Compound & Space group & Functional & Estimated energy of Ce³⁺'s lowest 4f-5d absorption [eV] \\
\hline
rhombohedral Ca3PbSe4 & #166 & r²SCAN+U ΔSCF, scaled to measurement & 2.67 \\
rhombohedral InO6Y3 & #148 & r²SCAN+U ΔSCF, scaled to measurement & 3.20 \\
monoclinic BaCClNS & #11 & r²SCAN+U ΔSCF, scaled to measurement & 3.86 \\
rhombohedral Gd3O6Y & #148 & PBEsol ΔSCF, scaled to measurement & 3.26 \\
orthorhombic O3SeSr & #62 & PBEsol ΔSCF, scaled to measurement & 3.86 \\
RbGdO2 & R-3m & PBEsol ΔSCF, scaled to measurement & 2.37 \\
monoclinic BaGa2Mg2N4 & #8 & PBEsol ΔSCF, scaled to measurement & 2.57 \\
rhombohedral B6Ba2O12Pb & #148 & r²SCAN+U ΔSCF, scaled to measurement & 3.90 \\
monoclinic CK2LuO7P & #11 & r²SCAN+U ΔSCF, scaled to measurement & 3.91 \\
monoclinic LuO9P3 & #9 & r²SCAN+U ΔSCF, scaled to measurement & 4.18 \\
orthorhombic Ca2S4Si & #62 & r²SCAN+U ΔSCF, scaled to measurement & 2.62 \\
Sr3B2S6 & R-3c & r²SCAN+U ΔSCF, scaled to measurement & 2.94 \\
orthorhombic Cl5GdNa2 & #62 & r²SCAN+U ΔSCF, scaled to measurement & 3.70 \\
tetragonal N11Si6Y3 & #100 & r²SCAN+U ΔSCF, scaled to measurement & 2.43 \\
Sr2Al2SiO7 & P21 & r²SCAN+U ΔSCF, scaled to measurement & 3.68 \\
LaZn2PN4 & I-42m & r²SCAN+U ΔSCF, scaled to measurement & 2.85 \\